Calculated properties

| Crystal | Symmetry | System | Functional | Remark | Result | experiment |
|---|---|---|---|---|---|---|
| ordered Cs0.5K0.5RbTe | P-3m1 | - | revPBE0+SOC | - | theoretical band gap 3.12 eV | - |
| SrNiSeO6 | P312 | on the lattice of SrNiTeO6 | HISS+SOC | - | theoretical band gap 3.57 eV | - |
| TiSn3C4 | P3m1 | - | PBEsol | doubtful | mean lattice thermal conductivity at 300 K 76.50 W/(m K); lattice thermal conductivity along the c axis at 300 K 43.14 W/(m K); mean lattice thermal conductivity at 300 K with a single isotope of each element 103.5 W/(m K) | - |
| Sn2HfO4 | P42/mbc | - | MACE-MPA-0 (machine-learned potential) | - | formation energy -2.37 eV per atom | - |
| PbTi2O5 | Pmmn | at 1.5 GPa | evGW0@PBEsol | - | theoretical band gap 4.77 eV | - |
| SnSi3 | P-4m2 | +3% uniaxial strain along [100], other dimensions held | GW (G₀W₀@r2SCAN) | - | theoretical smallest direct gap 0.757 eV | - |
| CsRbHOCl | P1 | -0.75% biaxial strain in the (001) plane | r²SCAN | - | lattice constant a 4.454 Å; lattice constant b 4.451 Å; lattice constant c 7.013 Å; density 3.316 g/cm³; mean distance to the nearest neighbour 2.095 Å; shortest distance from Cl to its first shell of neighbours 2.848 Å | - |
| A15 Ti3Au | - | - | MACE-MPA-0 (machine-learned potential) | - | volume 16.5 Å³ per atom | volume 16.54 Å³/atom (diffraction) |
| SrTiSb | I4/mmm | +1% biaxial strain in the (110) plane | MACE-MPA-0 (machine-learned potential) | - | lowest optical phonon at the zone centre (negative if imaginary) 71.71 cm⁻¹ | - |
| YSeF | P63mc | - | PBEsol | - | formation energy -2.80 eV per atom | - |
| Hg3S2Se | Imm2 | - | LDA | without LO-TO splitting | highest zone-center phonon frequency 284 cm⁻¹ | - |
| NiAg | R-3m | - | PBEsol | - | bulk modulus 154 GPa | - |
| InN | P-6m2 | - | LDA (VWN) | - | density of states within about 0.2 eV of the Fermi level 0.214 states/eV per atom; mean Fermi velocity 3.821 10⁵ m/s | - |
| Ag4O3 | I41/amd | on the lattice of Cu4O3 | HSE06 | - | theoretical band gap 0.00 eV | - |
| HfTiSi | P4/nmm | - | PET-OMat-S (machine-learned potential) | - | bulk modulus 133 GPa | - |
| Ti4AgAl3 | Pmmm | - | SOGGA | - | volume 15.8 Å³ per atom | - |
| AuSb | Fm-3m | - | r²SCAN | doubtful: two programs disagree under PBEsol | resistivity at 300 K 11.5 μΩ cm | - |
| ZrSnO4 | Cmmm | - | r²SCAN | without LO-TO splitting | highest zone-center phonon frequency 765 cm⁻¹ | - |
| AgCu2Al | I-4m2 | - | LDA | - | volume 13.0 Å³ per atom | - |
| ordered CuGa0.5Al0.5Se2 | I-4 | - | r²SCAN | - | theoretical band gap 0.99 eV | CuGa0.5Al0.5Se2 (alloy): band gap 2.21 eV (single crystal, 10 K, from A exciton series, wavelength-modulated reflectivity) |
| HfV3Ga2N2 | P3m1 | - | LDA | - | density of states within about 0.2 eV of the Fermi level 0.728 states/eV per atom | - |
| BaPdNiGa | R3m | - | r²SCAN | - | resistivity from phonons at 300 K (in the basal plane) 20.47 μΩ cm; resistivity from phonons at 300 K (along c) 136.3 μΩ cm; electron-phonon coupling constant λ 0.521; electrons' mean free path at 300 K 5.739 nm | - |
| Rh2PdAuNi4Ge4 | I4mm | - | MACE-MPA-0 (machine-learned potential) | - | formation energy -0.34 eV per atom | - |
| TiPtSi | F-43m | at 6 GPa | PET-OMAD-S (machine-learned potential) | - | mean lattice thermal conductivity at 300 K 35.47 W/(m K); mean lattice thermal conductivity at 300 K with a single isotope of each element 37.34 W/(m K) | - |
| KB3S5 | P1 | - | MACE-MPA-0 (machine-learned potential) | - | volume 21.6 Å³ per atom | - |
| NbVB8 | C2/m | - | PBEsol+DMFT | - | largest lasting moment of a d shell in the paramagnet 0.227 μB; largest instantaneous moment of a d shell 1.771 μB; mass enhancement of the quasiparticles 1.156 | - |
| NiAlGa | Amm2 | on the lattice of NiZnGa | HSE12s | - | theoretical band gap 0.00 eV | - |
| ZnSc2SnN4 | I-4 | - | WC | - | theoretical smallest direct gap 2.547 eV | - |
| Na2LaScSeS3 | Pm | -1% biaxial strain in the (010) plane | vdW-DF3-opt2 | - | energy relative to the unstrained cell 1.444 meV/atom; mean in-plane stress, positive in tension -0.964 GPa | - |
| Sc2Mn2CoNi3 | Fmmm | - | r²SCAN | - | density 6.533 g/cm³; mean distance to the nearest neighbour 2.618 Å; lattice constant a 6.302 Å; lattice constant b 8.364 Å; lattice constant c 8.386 Å; mean distance from the Co site to its 12 nearest neighbours 2.734 Å | - |
| Ga2B4As3Sb3 | P3m1 | - | PBEsol | - | shear modulus (Hill average) 67.30 GPa; Young's modulus (Hill average) 162.7 GPa; elastic constant C11 189.1 GPa; elastic constant C12 45.51 GPa; elastic constant C13 37.79 GPa | - |
| ordered PdNiGe0.5Si0.5 | P4mm | - | r²SCAN | without LO-TO splitting | highest zone-center phonon frequency 411 cm⁻¹ | - |